First-principles data

r²SCAN+SOC gives Sc4ZrHg (P4/mmm, tetragonal) a volume of 23 Å³/atom. PET-MAD-S 1.6 (machine-learned potential) gives Li5HCl4 (I4/mmm, tetragonal) an elastic constant C44 of 25.12 GPa, a Poisson's ratio (Hill average) of 0.217, a longitudinal speed of sound in a polycrystal of 5.766 km/s, a transverse speed of sound in a polycrystal of 3.468 km/s and an elastic Debye temperature of 456.1 K. r²SCAN+D4 gives perfluoromethane phase II (under 2 GPa pressure) a theoretical band gap of 10.9 eV. M11 gives MnS6F2 (C2/m, monoclinic) (-3.6% isotropic strain within the (010) plane) a net moment of 0.6 μB/atom. SG4 predicts that Al7N2P5 (I-4m2, tetragonal) (constrained to the Ga7N2P5 lattice) has a mean electron mass of 0.22 m_e. HSE06 predicts that Sn3GeO8 (C222, orthorhombic) has a mean electron mass of 0.26 m_e. WC gives NaHgTe (C2/m, monoclinic) an energy of formation of -0.4 eV/atom. OFR2 predicts that YRu12B6 (R-3m, rhombohedral) has a density of states within about 0.4 eV of the Fermi level of 0.725 states/eV per atom. mTASK gives wolframite-type nickel(II) molybdate (under 5 GPa pressure) a largest spin moment on one atom of 1.722 μB. In experiments on NiMoO4 (C2/m) at ambient pressure, the ordered moment is 1.62 μB (for Ni, 1.5 K, neutron powder diffraction). PBEsol gives Mo4Rh8Co3Ni (Cm, monoclinic) (+1% isotropic strain within the (010) plane) a net moment of 0.1 μB/atom. SCAN+rVV10 gives Pb2Zn2SSe3 (Cm, monoclinic) an energy of formation of -0.5 eV/atom. PBEsol gives Ru3As (Pm-3n, cubic) a volume of 14 Å³/atom. r²SCAN+rVV10 predicts that Heusler FeCo2Ga (+1.6% isotropic strain within the (001) plane) has a density of states within about 0.2 eV of the Fermi level of 0.426 states/eV per atom, a mean Fermi velocity of 4.651 10⁵ m/s, a spin polarisation near the Fermi level of -13.44 % and a largest spin moment on one atom of 2.927 μB. optB86b-vdW predicts that PdIn (Pm-3m) has a density of states within about 0.2 eV of the Fermi level of 0.375 states/eV per atom and a mean Fermi velocity of 9.399 10⁵ m/s. OFR2 predicts that Cu5NiSn2 (R3m, rhombohedral) has a density of states within about 0.2 eV of the Fermi level of 0.312 states/eV per atom. PET-OMat-S (machine-learned potential) gives BaZnBiSb (I4/mmm, tetragonal) an energy of formation of -0.6 eV/atom. rev-vdW-DF2 predicts that elemental sulfur (S) (C2/c, monoclinic) (-0.75% isotropic strain within the (100) plane) has a mean electron mass of 0.66 m_e. PBEsol predicts that FeBi2PbO6 (R3, rhombohedral) has a theoretical band gap of 0.0 eV. r2SCAN gives Pd8Ga2Bi (C2/m) an energy of formation of -0.4 eV/atom. r²SCAN+rVV10 predicts that Ti4MnPd3 (P4/mmm, tetragonal) has an energy of formation of -0.5 eV/atom. PBEsol+DMFT gives Ta3Ni (Pm-3n, cubic) (constrained to the Ta3Pd lattice) a largest lasting moment of a d shell in the paramagnet of 0.052 μB, a largest instantaneous moment of a d shell of 1.093 μB and a mass enhancement of the quasiparticles of 1.082. PBEsol predicts that K3CuS2 (I4_1/amd, tetragonal) has a volume of 28 Å³/atom. PBEsol gives Ta5W3N6 (C2/m, monoclinic) a theoretical band gap of 0.0 eV. mBJ gives Ba3SrGe2O8 (Amm2) a hole mass (harmonic mean over directions) of 2.105 m_e. HSE12 gives BaSiV2O8 (P-3m1, trigonal) a theoretical band gap of 4.9 eV. r2SCAN gives RbNaMnF5 (Pmmm, orthorhombic) a largest spin moment on one atom of 3.724 μB. optB88-vdW gives tetragonal SrCuO2 a density of states within about 0.2 eV of the Fermi level of 0.174 states/eV per atom and a mean Fermi velocity of 6.911 10⁵ m/s. PBEsol+D3 predicts that K5AgO2Se (P4/mmm, tetragonal) (under uniaxial strain of +2% in the [001] direction) has a hole mass (harmonic mean over directions) of 2.279 m_e. PBEsol gives TaNbP2 (Pc) a volume of 16 Å³/atom. HSE06 predicts that tungsten(VI) chloride (WCl6) (P-31m, trigonal) (constrained to the TcCl6 lattice) has a theoretical band gap of 2.3 eV. LDA (VWN) gives Ti2Cr (I4/mmm, tetragonal) (-3% isotropic strain within the (001) plane) a density of states within about 0.2 eV of the Fermi level of 1.759 states/eV per atom and a mean Fermi velocity of 2.348 10⁵ m/s. HSE06 predicts that Sc3CrHf3N8 (R-3m, rhombohedral) (remark: doubtful: it includes the strain energy of another functional's geometry) has an energy of formation of -1.7 eV/atom.